Crystal; Symmetry; System; Theory; Remark; Result; measured
distrontium nitride; R-3m; -; r²SCAN; -; V/N 29.9 Å^3/atom; -
tetragonal tungsten silicide; -; -; r²SCAN; doubtful: it includes the strain energy of another functional's geometry; formation enthalpy -0.31 eV atom⁻¹; formation enthalpy -22.2 kcal/mol (298 K, listed as formation energy)
ordered Ta0.5Nb0.5W2; Cmmm; periodic 1/1 multilayer; PBEsol; -; formation enthalpy -0.07 eV atom⁻¹; -
SbScTe3; -; 2D sheet, 180°-twisted bilayer, Te-on-Te stacking; HSE06; doubtful: the step to a band edge, which was taken from another method's bands, may not hold here; calculated minimum direct band gap 0.350 eV; -
MoNbSe4; P-6m2; -; GFN1-xTB (tight binding); -; V/N 18.8 Å^3/atom; -
Co3V; I4/mmm; -; PBE; -; magnetization M 0.49 μ_B/atom; -
Ca2MgSi2Sr; Pmc21; periodic 1/1 multilayer; LDA; -; calculated energy band gap 0.21 eV; -
niobium(IV) sulfide; -; 2D sheet, 2L, parallel orientation, S eclipsing S; PBE+D3(BJ); -; work function 6.10 eV; -
PdPtSe2Te2; P3m1; periodic 2/2 multilayer; PBEsol; -; DOS within ~0.4 eV of E_F 0.378 states/eV per atom; -
lead diiodide; -; 2D sheet; revPBE+D3; -; calculated energy band gap 2.66 eV; -
ordered ZnTe0.5Se0.5; P3m1; -; LDA; -; hole effective mass (harmonic mean over directions) 0.208 m0; -
beta-W-type InNb3; -; -; LAK; -; calculated energy band gap 0.00 eV; band gap 0 eV (a metal, no gap)